Computed values

hexagonal ScTiNi2Ga2 in P63/mmc
functional: DFT-r2SCAN
formation energy: -0.60 eV atom⁻¹

triclinic Li4Mo5O10 in P-1
functional: DFT-r2SCAN
formation energy: -2.06 eV atom⁻¹

MnTi4N5 in I4/mmm
functional: DFT-r2SCAN
formation energy: -1.66 eV atom⁻¹

hexagonal K2LuTe2Cl in P63/mmc
functional: r2SCAN+rVV10
formation energy: -1.79 eV atom⁻¹

Li2Sr2BN3 in R-3m
functional: r2SCAN+rVV10
formation energy: -0.94 eV atom⁻¹

cubic LuAuSn in F-43m
functional: DFT-r2SCAN
formation energy: -0.88 eV atom⁻¹

MgNiPdIn in F-43m
functional: DFT-r2SCAN
formation energy: -0.42 eV atom⁻¹

tetragonal LiCoO2 in I41/amd, non-spin-polarized
functional: r2SCAN+U
formation energy: -1.55 eV atom⁻¹
experiment: LiCoO2 (R-3m): formation enthalpy -678.1 kJ/mol (powder, 298 K, high-temperature oxide melt drop solution calorimetry)

SiH4 in I-42m
functional: r2SCAN+D4
formation energy: 0.00 eV atom⁻¹

monoclinic CsPb2GaO6 in C2/m
functional: r2SCAN+rVV10
formation energy: -1.40 eV atom⁻¹

orthorhombic CaCO2(BF4)F in C2221
functional: DFT-r2SCAN
formation energy: -2.85 eV atom⁻¹

hexagonal Ti3Pb in P63/mmc, non-spin-polarized
functional: DFT-r2SCAN
formation energy: -0.11 eV atom⁻¹

rhombohedral NdCu4Te4 in R-3m
functional: r2SCAN+rVV10
formation energy: -0.42 eV atom⁻¹

hexagonal BiTeCl in P63mc
functional: r2SCAN+rVV10
formation energy: -0.72 eV atom⁻¹
experiment: formation enthalpy -165.2 kJ/mol (298 K, from decomposition vapour pressure data)

tetragonal Tl2ZnSiSe4 in I-42m
functional: HSEsol
formation energy: -0.59 eV atom⁻¹

hexagonal ScWIr2B2 in P-62m
functional: DFT-r2SCAN
formation energy: -0.74 eV atom⁻¹